| Formula | Symmetry | Case | Method | Remark | Result | experiment |
|---|---|---|---|---|---|---|
| calcium diantimonide (CaSb$_2$) | No. 11 | Ga on the Sb site (6-fold site), substitution level 1/16 | optB86b-vdW | doubtful: it includes the strain energy of another functional's geometry | substitution energy 0.39 eV | - |
| 3R-gallium monoselenide | - | - | SevenNet-0+D3(BJ) (machine-learned potential) | - | volume 24.8 Å³ per atom | GaSe (P63/mmc): volume = 24.24 Å³/atom (diffraction) |
| Ca3Cu2O4Cl2 | I4/mmm | (101) surface, 3.8 Å film | DFT (PBEsol) | - | work function 5.15 eV | - |
| W$_3$S$_5$Se | No. 8 | two-dimensional structure, number of layers: 1 | PBE+D3(BJ) | doubtful | electron affinity 3.54 eV | - |
| ordered Hf$_{0.5}$Zr$_{0.5}$N(010) surface | No. 12 | slab thickness = 4.8 Å | DFT (PBE) | - | density of states within about 0.2 eV of the Fermi level 0.661 states/eV per atom | - |
| cubic zirconium oxide sulfide(001) surface | - | slab thickness = 5.7 Å | HSE06@PBE | - | theoretical smallest direct gap 3.721 eV | - |
| VSnTe4 | P2/m | neutral V vacancy, 24-atom cell | rVV10 | - | density of states within about 0.4 eV of the Fermi level 0.718 states/eV per atom; spin polarisation near the Fermi level 7.69 %; net spin moment of the cell 1.382 μB; largest spin moment on one atom 1.297 μB | - |
| lithium aluminum gallium sulfide Li$_3$AlGa$_2$S$_6$ | No. 5 | two-dimensional structure, 2-layer | DFT-LDA | - | theoretical smallest direct gap 2.226 eV | - |
| NbSeTe | No. 186 | - | PBE+D3(BJ) | - | density of states within about 0.2 eV of the Fermi level 0.994 states/eV per atom | - |
| InAlGa2O6 | R3 | - | SevenNet-l3i5 (machine-learned potential) | - | energy of formation -2.02 eV per atom | - |
| Ti$_4$CN(100) surface | No. 119 | slab thickness = 6.2 Å | DFT (PBEsol) | - | mean distance to the nearest neighbour 2.033 Å; distance between the film's outermost nuclei 4.392 Å; shortest distance between two atoms 1.977 Å | - |
| HfIr$_3$ intermetallic | - | (111) surface slab, ~9 Å thick, outermost Hf replaced by Zr | revPBE | - | density of states within about 0.2 eV of the Fermi level 1.098 states/eV per atom | - |